Cs2Cu2HfSe4 (P1) | PBEsol | computed VBM–CBM gap 0.75 eV
Ge2As2Te5 (No. 164), +1.5% uniaxial strain along [0001], other dimensions held | GLLB-SC | computed VBM–CBM gap 0.65 eV
NiO (Fm-3m) | PBEsol+DMFT | computed VBM–CBM gap 4.44 eV; vs measured: band gap = 3.8 eV (rocksalt, reflectance)
LaOs2Ga2C (No. 123) | PBEsol | computed VBM–CBM gap 0.00 eV
SrPb2SnTe4 (No. 123), +2.25% shear strain between [110] and [001] | HSE06 | computed VBM–CBM gap 1.07 eV
MgCd3Se2Te2 (No. 65) | BEEF-vdW | computed VBM–CBM gap 0.00 eV
Ba4PbO5 (No. 79), on the lattice of Sr4PbO5 | HSE06 | computed VBM–CBM gap 2.77 eV
bromoform (CHBr3) (No. 173), at 1.5 GPa | TASK | computed VBM–CBM gap 4.67 eV
Hf2SnSe4Te2 (No. 12) | r2SCAN+D3(BJ) | computed VBM–CBM gap 0.00 eV
Cs6TeSO8F2 (No. 216), +3% biaxial strain in the (111) plane | DD-r2SCANH | computed VBM–CBM gap 6.75 eV
In5P2As2Sb (No. 5) | PBEsol | computed VBM–CBM gap 0.00 eV
BaAg2SiO3Se (No. 35), +1% biaxial strain in the (100) plane | r2SCAN | computed VBM–CBM gap 0.59 eV
CeCu2Al3 (No. 191) | HSE06 | computed VBM–CBM gap 0.00 eV
V3Ta5 (No. 123), +2% biaxial strain in the (001) plane, other dimensions held | OFR2 | computed VBM–CBM gap 0.00 eV
WAl5 (No. 155), -1% biaxial strain in the (10-10) plane | HSE06 | computed VBM–CBM gap 0.00 eV
Ta6PdGa (No. 200) | LAK | computed VBM–CBM gap 0.00 eV